Computed values

r²SCAN+rVV10, averaged at 300 K predicts that tetragonal cesium mercury palladium iodide Cs2HgPdI6 in I4/mmm has an average effective mass of holes of 0.45 mₑ.
r²SCAN with independent particles and HSE06's gap, where absorption reaches 1 per μm predicts that tetragonal BrNaPbSe in P4/nmm (gap: HSE06, wavelength: 589, thickness: 500) has a threshold energy hν for an absorption coefficient of 1 per micron of 1.56 eV.
r2SCAN predicts that orthorhombic sodium copper sulfide NaCu2S2 in Pnnm has a transparency bandwidth above the lowest plasmon energy of 0.14 eV, a width of the spectral range with hyperbolic behavior of 1.24 eV, a chroma C* of 26, a CIE L* of 48, a CIELAB red–green component of 20 and a b* value of 16.
a learned potential, quasi-harmonic to first order, on a structure that the potential relaxed and DFT didn't gives Zr5PdBi3 in P63/mcm a direction-averaged linear CTE at 300 K (MLIP) of 10.5 10⁻⁶/K, a MLIP-predicted mean CLTE, 300 K to 1000 K of 10.8 10⁻⁶/K, an average Grüneisen parameter at 300 K from a machine-learning potential of 1.99, a MLIP-predicted isochoric thermal pressure coefficient at 300 K of 3.66 MPa/K, an a-axis CTE at 300 K (MLIP) of 9.0 10⁻⁶/K and a MLIP-predicted axial thermal expansion coefficient α_b at 300 K of 9.0 10⁻⁶/K.
PBEsol gives Ti2GeC MAX phase in P63/mmc a calculated density of 5.76 g/cc and a D(E_F) of 0.40 per eV per atom. In experiments on it, the density is 5.68 g/cm³ (theoretical density from lattice parameters).
r2SCAN gives monoclinic lutetium indium gallium oxide LuInGa2O6 in Cm a high-frequency dielectric constant ε_∞ (r2SCAN) of 3.78.
r2SCAN gives orthorhombic AgF (argentous fluoride) in Cmcm a calculated density of 7.50 g/cc and a cohesive energy of 3.02 eV per atom. Measurements on AgF (Fm-3m) find a density of 7.076 g/cm³ (293 K). Measurements on AgF (NaCl type, Fm-3m) find a cohesive energy of 135.5 kcal/mol, or 2.938 eV per atom.
r²SCAN+rVV10 gives Cs2Hg3Sn2S8 in P-1 a net magnetic moment μ of 0.00 Bohr magnetons per atom.
PBE gives monoclinic sodium bismuth oxide NaBiO2 in C2/c a mean atomic volume of 16.1 Å³ per atom. Experimentally, it has a volume of 15.60 Å³/atom (diffraction).
HSE06 gives rhombohedral barium bismuth tantalum oxide Ba2BiTaO6 in R-3 a theoretical bandgap of 3.58 eV. As measured, Ba2BiTaO6 (R-3) has a band gap of 3.2 eV (film, 40 nm, optical absorption).
r²SCAN+rVV10 predicts that monoclinic Br4Ga2Hg3S2 in C2/m has a formation enthalpy of -0.66 eV per atom.
r²SCAN+rVV10 predicts that copper monochloride-IV has a calculated density of 4.85 g/cc, a formation energy ΔE_cp relative to the most competing phases of 61 meV atom⁻¹ and a cohesive energy of 3.30 eV per atom. Experiment gives CuCl (F-43m) a cohesive energy of 143 kcal/mol. Experiment gives CuCl (cubic, F-43m) a density of 4.14 g/cm³ (298 K).
r²SCAN+rVV10 gives rhombohedral GeTe (germanium(II) telluride) in R-3m a net magnetic moment μ of 0.00 Bohr magnetons per atom.
r2SCAN gives hexagonal Zr6TcPb2 intermetallic in P-62m a calculated density of 8.69 g/cc, a formation energy ΔE_cp relative to the most competing phases of 24 meV atom⁻¹, a cohesive energy of 5.42 eV per atom and a D(E_F) of 1.05 per eV per atom.
r²SCAN+rVV10 predicts that rhombohedral Cl2H2LuSc in R3m has a mean atomic volume of 16.1 Å³ per atom.
PBEsol, from the optical spectrum gives LiCu3S8 in R-3 (wavelength: 633, thickness: 10) a Drude plasma energy ħω_p of 3.75 eV.